Task: estimate the r²SCAN result for Y2S2Se (space group Immm).
Answer: volume per atom 27.6 Å^3/atom

Task: estimate the GGA-PBEsol result for the mercury sulfide HgS (space group P3m1).
Answer: volume per atom 25.5 Å^3/atom
Experimentally, HgS (F-43m) has a volume of 25.05 Å³/atom (diffraction).

Task: estimate the MACE-MPA-0 (machine-learned potential) result for the Ca-Mg-Lu compound CaMg6Lu (space group P-6m2).
Answer: volume per atom 25.4 Å^3/atom

Q: What does r²SCAN give for InSbSe2 (space group C2/m)?
A: The volume per atom is 30.5 Å^3/atom.

Q: What does PET-OMat-S (machine-learned potential) give for NbSi7C8 (space group P3m1)?
A: The volume per atom is 11.0 Å^3/atom.

Task: estimate the r²SCAN result for the lead mercury zinc sulfide Pb3Hg2Zn3S8 (space group P3m1).
Answer: volume per atom 26.2 Å^3/atom

Q: What does GGA-PBEsol give for Pb5Sn2Te7 (space group Immm) (Immm order with 29% unlike pairs)?
A: The volume per atom is 32.8 Å^3/atom.

Q: What does GGA-PBEsol give for the samarium cobalt boride SmCo3B2 (space group P6/mmm) (-3.6% uniaxial strain along [0001])?
A: The volume per atom is 10.6 Å^3/atom.
Experiment gives unstrained SmCo3B2 (P6/mmm) a volume of 11.29 Å³/atom (diffraction).

Q: What does GGA-PBEsol give for Pb3Si2O7 (space group R-3c)?
A: The volume per atom is 15.9 Å^3/atom.
Measurements on Pb3Si2O7 (R-3c) find a volume of 15.90 Å³/atom (diffraction).

Q: What does r2SCAN+SOC give for the La-Y-Ag compound LaY3Ag2 (space group P4/mmm)?
A: The volume per atom is 27.8 Å^3/atom.

Task: estimate the SevenNet-0 (machine-learned potential) result for the scandium hafnium platinum silicide ScHfPt4Si2 (space group Amm2).
Answer: volume per atom 16.2 Å^3/atom

Task: estimate the r²SCAN result for the strontium platinum fluoride SrPtF6 (space group Fm-3m) (+3% biaxial strain in the (001) plane).
Answer: volume per atom 21.6 Å^3/atom

Q: What does GGA-PBEsol give for the beryllium mercury copper selenide BeHgCuSe3 (space group Imm2)?
A: The volume per atom is 21.3 Å^3/atom.

Task: estimate the GFN1-xTB (tight binding) result for RuCo3Si8 (space group Cmmm) (at 8 GPa).
Answer: volume per atom 13.8 Å^3/atom

Task: estimate the rev-vdW-DF2 result for the niobium cadmium iodide NbCdI4 (space group C2/m).
Answer: volume per atom 33.6 Å^3/atom

Task: estimate the SCAN result for Cd3Zn3Se5Te (space group P3m1).
Answer: volume per atom 26.3 Å^3/atom